DFT results

| Formula | Space group | System | Functional | Volume [Å³ per atom] | observed |
|---|---|---|---|---|---|
| MnCrGaO4 | Imma | - | PBE+U | 11.4 | - |
| SnRh2Ir | I4/mmm, tetragonal | under uniaxial strain of +3.6% in the [001] direction | DFT (PBE) | 15.9 | - |
| ordered Si0.25Ge0.75C | P-43m, cubic | (111)-plane biaxial strain: -3% | MACE-MPA-0 (machine-learned potential) | 11.4 | - |
| NbN | Fm-3m | - | r2SCAN meta-GGA | 10.7 | volume = 10.57 Å³/atom (diffraction) |
| WAlN2 | P-3m1, trigonal | - | DFT (PBEsol) | 9.2 | - |
| VTiHfN3 | P3m1, trigonal | (10-10)-plane biaxial strain: -0.8% | r2SCAN meta-GGA | 9.9 | - |
| CaIn2Si2 | P4mm | - | PW91 | 28.4 | - |
| 2H-gallium(II) sulfide | - | P63/mmc starting geometry | r2SCAN+D3(BJ) | 21.5 | volume = 21.57 Å³/atom (diffraction) |
| PbSiGe2 | F-43m, cubic | - | PET-OMAD-S (machine-learned potential) | 26.1 | - |
| AlIr2Ti | P4/mmm, tetragonal | - | DFT-LDA | 13.9 | - |
| tantalum digermanide (TaGe2) | I4/mmm, tetragonal | pressure: 3 GPa | DFT (PBEsol) | 15.6 | TaGe2 (P6222) at ambient pressure: volume = 15.79 Å³/atom (diffraction) |
| 21R-silicon carbide | R3m, rhombohedral | (0001)-plane biaxial strain: +1.2% | EDIP (force field) | 10.6 | unstrained SiC (P3m1): volume = 10.34 Å³/atom (diffraction) |
| SnMnKF7 | Cmcm, orthorhombic | - | PBE+U | 15.2 | - |
| NiCo2PtSi8 | R3m, rhombohedral | - | DFT (PBE) | 13.8 | - |
| ordered Ta0.5Nb0.5C | P-6m2, hexagonal | - | PET-OMat-S (machine-learned potential) | 13.3 | - |
| ZnPbS2 | P-6m2, hexagonal | - | r2SCAN+rVV10+SOC | 27.6 | - |